Calculated properties

PBEsol run on Mg3LaZr2 in No. 123 finished: elastic tensor component C44 = 47.33 GPa, Voigt-Reuss-Hill Poisson ratio ν_VRH = 0.297, aggregate compressional wave velocity V_P = 4.402 km s⁻¹, transverse acoustic velocity v_T in polycrystalline form = 2.364 km s⁻¹, Debye temperature from elastic constants = 274.2 K
SCAN run on IrRhIn4 in No. 123 finished: formation energy = -0.3 eV/atom
SevenNet-l3i5 (machine-learned potential) run on Ga5Al3As8 in R3m, R3m order with 25% unlike pairs finished: mean atomic volume = 24 Å³/atom
r²SCAN run on Ca3WO6 in P21/c, +1% biaxial strain in the (100) plane finished: ΔE vs. the undeformed cell = 1.760 meV/atom, average in-plane stress (σ_xx + σ_yy)/2 (tensile > 0) = 2.407 GPa
LAK run on Ca3Cd2AsP3 in No. 8 finished: calculated energy band gap = 0.0 eV
SevenNet-0 (machine-learned potential) run on CuIn2Bi in No. 160 finished: formation energy = 0.1 eV/atom
r²SCAN run on Ta8In in I4/mmm finished: ρ_calc = 15.58 g cm⁻³, avg. NN distance r_NN = 2.837 Å, a-axis lattice constant = 9.876 Å, cell length c = 3.414 Å, mean distance between the tantalum site and the 12 closest atoms = 3.017 Å
r²SCAN run on Au in Cmcm (remark: doubtful: the k-mesh, or the interpolation on it, may be too coarse) finished: avg. NN distance r_NN = 2.824 Å, a-axis lattice constant = 2.824 Å, b = 5.147 Å, mean distance between the gold site and the 4 closest atoms = 2.880 Å
PBEsol run on La2Pd2Au3 in No. 12, +1.5% (010) biaxial strain finished: mean atomic volume = 21 Å³/atom
HSE06 run on Fe5Co2Ni5 in No. 12 finished: magnetization M = 1.9 μB/atom
MGGAC run on Nb2ZrSeTe5 in No. 156, (0001) in-plane biaxial strain of +2.4%, no out-of-plane cell relaxation finished: calculated energy band gap = 0.0 eV
r²SCAN run on Tl2MnSnTe4 in No. 121 finished: mean atomic volume = 33 Å³/atom; vs expt.: volume 31.72 Å³/atom (175 K, diffraction)